First-principles data

According to DFT-PBEsol, Ni substituting for Rh in O3-NaRhO2 in R-3m (under +0.75% of biaxial strain in the (0001) plane, 1 in 7) has a calculated widest DOS gap near the Fermi level EF of 1.207 eV and a calculated gap between the highest occupied and lowest unoccupied levels of 0.000 eV. In experiments on undoped NaRhO2 (R-3m), the band gap is 1.8 eV (298 K, UV-vis diffuse reflectance).
At the DFT-PBEsol level, the (11-20) surface of beta-NaS in P63/mmc (6.7 Å film) shows a mean nearest-neighbour (NN) spacing of 2.444 Å, a vertical distance between the film's topmost and bottommost nuclei of 4.450 Å and a smallest interatomic separation of 2.160 Å.
At the PBE0 level, a neutral Ge-on-Si antisite (Ge_{Si}) (next to 4 Si) in GeSi2 in I-4m2 (30-atom cell) shows a calculated widest DOS gap near the Fermi level EF of 1.829 eV and a calculated gap between the highest occupied and lowest unoccupied levels of 1.829 eV.
According to DFT-PBEsol, a neutral Ti vacancy (site 1 of 3) in Ti3HfCN3 in R3m (under +4.5% of biaxial strain in the (0001) plane, 32-atom cell, from the pure elements) has a defect formation enthalpy ΔHf of 3.65 eV.
According to DFT-PBE, Mo(110) in Im-3m (13.2 Å film) has a vacuum work function of 4.03 eV. Experimentally, it has a work function of 4.95 eV ((110) face).
At the DFT-PBEsol level, rocksalt NaBr in Fm-3m shows an average volume per atom of 25.9 Å^3/atom. As measured, it has a volume of 26.64 Å³/atom (diffraction).
According to CHGNet 0.3.0+D3(BJ) (machine-learned potential), In7Sb7S7P2Te12 in R3 (far pair) has a pair association energy (negative favors association) of 0.257 eV.
According to PBE+D3(BJ), a sheet of GeSSe in P21/m (1 layer) has a mean nearest-neighbour (NN) spacing of 2.459 Å, a thickness excluding van der Waals radii of 3.065 Å, a unit cell dimension a of 3.494 Å and a lattice parameter b of 6.060 Å.
At the DFT (LDA) level, BN in P-6m2 shows a calculated energy band gap of 4.23 eV. Experimentally, BN (P-6m2) has an optical gap of 6.04 eV (deep-UV cryogenic micro-photoluminescence of the exciton).
According to r2SCAN+D3(BJ), MoW2NbSe8 in Pmm2 has a density of states N(E) averaged over approximately EF ± 0.4 eV of 0.234 states/eV per atom.
At the DFT (r2SCAN) level, CuPt-ordered InAs0.5Sb0.5(11-20) (6.7 Å film) shows a calculated direct band gap of 0.805 eV. Experimentally, InAs0.5Sb0.5 (alloy, zinc blende, F-43m) has a band gap of 0.11 eV (film, 5 K, magneto-infrared transmission).
At the DFT-PBEsol level, substitutional Pt on the Co site (Pt_{Co}) (site 1 of 2) in Co6WTa in P-6m2 (16.7% Pt) shows a unit cell dimension a of 5.198 Å, a cell parameter along the c axis of 4.144 Å, an average distance from the impurity site to the 12 nearest atoms of 2.587 Å and a change in cell volume per atom of 6.601 %.